Computed values

* AuCaP [Amm2]: TM atomic volume 20.5 Å^3/atom [experiment: AuCaP (P63/mmc): volume = 20.47 Å³/atom (diffraction)]
* fluorite-type Sn2Pt [Fm-3m]: DFT (PBEsol) atomic volume 22.3 Å^3/atom [experiment: volume = 22.19 Å³/atom (diffraction)]
* K3Rb3OS2 [Fmm2]: DFT (PBEsol) atomic volume 28.4 Å^3/atom
* Be2SeTe [I-42d]: r²SCAN+D3(BJ) atomic volume 19.4 Å^3/atom
* ZnCaOTe [P63mc]: MS0 atomic volume 21.6 Å^3/atom
* Sc2P [P4/nmm]: PET-MAD-S 1.6 (machine-learned potential) atomic volume 18.3 Å^3/atom
* Zn4PbSe3Te2 [R3m]: DFT (r2SCAN) atomic volume 27.5 Å^3/atom
* ZnGeP2 (ZGP) [P-4m2]: DFT (PBEsol) atomic volume 19.6 Å^3/atom [experiment: ZnGeP2 (I-42d): volume = 20.05 Å³/atom (diffraction)]
* AgSe [C2/m]: hybrid DFT (HSE06) (remark: doubtful: it relaxed to a cell whose proportions differ from the given one's by over 8%) atomic volume 23.4 Å^3/atom
* W2SrBa2O9 [R-3m]: DFT (r2SCAN) atomic volume 13.8 Å^3/atom
* BiYMg2O6 [R3]: r²SCAN+rVV10 atomic volume 12.1 Å^3/atom
* Al2InPAs2 [P3m1], -1% uniaxial strain parallel to [0001]: PET-MAD-S 1.6 (machine-learned potential) atomic volume 23.7 Å^3/atom
* Ga3BNAs3 [Amm2]: DFT (PBEsol) atomic volume 17.2 Å^3/atom
* ScCoIr2B2 [Cccm], -2% biaxial strain in the (010) plane: hybrid DFT (HSE06) atomic volume 11.6 Å^3/atom
* Lu2Ba3Se6 [I4/mmm]: r²SCAN+D3(BJ)-ATM atomic volume 32.6 Å^3/atom
* YBiO4 [C2/c]: r²SCAN+rVV10 atomic volume 13.0 Å^3/atom
* Zn3Zr4Ta [P4/mmm]: DFT (r2SCAN) atomic volume 19.0 Å^3/atom
* AlGa3NAs3 [Amm2]: BEEF-vdW atomic volume 20.8 Å^3/atom
* AlGa2Y2N5 [R-3m]: DFT (PBEsol) atomic volume 11.1 Å^3/atom
* TlScGeI6 [P312]: DFT (PBEsol) atomic volume 39.6 Å^3/atom
* Au5AgPt2 [I4/mmm]: DFT (r2SCAN) atomic volume 16.9 Å^3/atom
* B1 zinc(II) selenide, +1% isotropic strain within the (001) plane: PET-OMat-S (machine-learned potential) atomic volume 19.7 Å^3/atom [experiment: unstrained ZnSe (F-43m): volume = 22.76 Å³/atom (diffraction)]
* CaAu3Al2 [P6/mmm]: optB86b-vdW atomic volume 19.5 Å^3/atom
* NiAl2Cu3O6 [C2/m]: PET-OMat-S (machine-learned potential) atomic volume 10.5 Å^3/atom